First-principles data

| compound | symmetry | case | measured | functional | remark | result |
|---|---|---|---|---|---|---|
| (010)-oriented orthorhombic SnAu3Mg2Sr3 surface | Amm2 | 13.5 Å slab | - | vdW-DF2 | doubtful: it includes the strain energy of another functional's geometry | E_surf 0.93 J/m2 |
| (110)-oriented cubic AlNiCoNb surface | F-43m | 10.4 Å slab | - | r2SCAN | doubtful | near-Fermi-level density of states (DOS, window half-width ≈ 0.2 eV) 0.639 states/eV per atom; spin polarisation of the electronic states near the Fermi level -16.30 %; maximum local spin moment 1.481 μ_B |
| YIr4Ga6 | I-42m | (001) surface, 4.6 Å film | - | HISS | - | theoretical VBM–CBM gap 0.00 eV |
| tetragonal CoFe2B2 | P4/mbm | - | - | PBEsol | - | ΔH_f -0.34 eV atom⁻¹ |
| Al3NiTi2 | - | slab cut parallel to the (10-10) plane, around 9 Å in thickness, indices relative to the ordered structure's axes | - | HSE06 | doubtful | electron work function 4.05 eV |
| RhAl3 | P63/mmc | (0001) surface, 15.5 Å film | - | HSE06 | - | electron work function 3.97 eV |
| orthorhombic perovskite TiMgO3 | - | - | TiMgO3 (R-3): volume 10.25 Å³/atom (diffraction) | PBEsol | - | volume 9.8 Å³ per atom |
| (001)-oriented tetragonal Sn6Rh4Ba surface | I-42m | 9.6 Å slab | - | vdW-DF3-opt2 | - | theoretical VBM–CBM gap 0.00 eV |
| MgCd5SeTe5 | Pm | P substituting for Se, 1 in 4 | - | r2SCAN | - | lattice constant a 7.898 Å; lattice parameter b 4.562 Å; length of lattice vector c 11.20 Å; average distance from the dopant site to its 4 nearest neighbors 2.509 Å; change in average atomic volume -0.578 % |
| tetragonal Cu2LaSb2Se2O4 | I4/mmm | Co_Cu defect, 1/8 substitution | - | HSE06 | - | total spin magnetic moment of the cell 2.312 μ_B; maximum local spin moment 2.409 μ_B |
| (100)-oriented tetragonal Fe2Y3B2N3 surface | I4/mmm | 3.4 Å slab | - | optB86b-vdW+SOC | doubtful: it includes the strain energy of another functional's geometry | E_surf 2.34 J/m2 |
| (001)-oriented monoclinic Pd5V2 surface | C2/c | 3.5 Å slab | - | MEAM (force field) | - | E_surf 2.09 J/m2 |
| TiZr2Se6 | - | neutral Ti_Zr defect in a sheet, supercell size: 36 atoms | - | HISS | - | theoretical maximum bandgap in the neighbourhood of the Fermi energy 1.208 eV; theoretical energy gap between occupied and unoccupied states 1.208 eV |
| β-OsP4 | P-1 | (001) surface, 11.7 Å film | - | PBEsol | - | EA 4.88 eV |
| hexagonal ZnMgSr | P-6m2 | Cd_Zn defect, 1/12 substitution | - | r2SCAN | - | near-Fermi-level density of states (DOS, window half-width ≈ 0.4 eV) 0.708 states/eV per atom |
| Ca6ZrSe8 | Fm-3m | neutral Ca vacancy, 30-atom cell, from the pure elements | - | PBEsol | - | defect formation enthalpy ΔH_f 6.38 eV |
| L12 Ir3V | - | Sb_V defect, 1/8 substitution | - | OFR2 | doubtful: it includes the strain energy of another functional's geometry | substitution energy 2.28 eV |
| MgZn5S2Se4 | Cm | neutral Zn vacancy (site 1 of 5), 24-atom cell, from the pure elements | - | OFR2 | doubtful: it includes the strain energy of another functional's geometry | defect formation enthalpy ΔH_f 3.63 eV |
| Sc3Cu4Si2 | P-62m | (10-10) surface, 11.0 Å film | - | HSE06 | - | near-Fermi-level density of states (DOS, window half-width ≈ 0.2 eV) 0.415 states/eV per atom |
| (110)-oriented cubic InCoIrSc surface | F-43m | 4.4 Å slab | - | vdW-DF | doubtful: it includes the strain energy of another functional's geometry | E_surf 1.36 J/m2 |
| (10-10)-oriented hexagonal Sn2In3RhSc3 surface | P-62m | 12.7 Å slab | - | PBEsol | - | near-Fermi-level density of states (DOS, window half-width ≈ 0.2 eV) 0.579 states/eV per atom |
| orthorhombic MoNb3Zr2N6 | Amm2 | - | - | HSE06 | - | near-Fermi-level density of states (DOS, window half-width ≈ 0.4 eV) 0.259 states/eV per atom |
| trigonal ordered Ga0.625Al0.375Se0.875S0.125 | P3m1 | P_Se defect (site 3 of 7), 3.57% P-doped | - | HSE06+D3(BJ) | - | theoretical maximum bandgap in the neighbourhood of the Fermi energy 0.613 eV; theoretical energy gap between occupied and unoccupied states 0.590 eV; total spin magnetic moment of the cell 1 μ_B; maximum local spin moment 0.254 μ_B |
| tetragonal Al4CuMo | I4/mmm | Cd_Al defect, 1/16 substitution | - | r2SCAN | - | substitution energy 0.89 eV |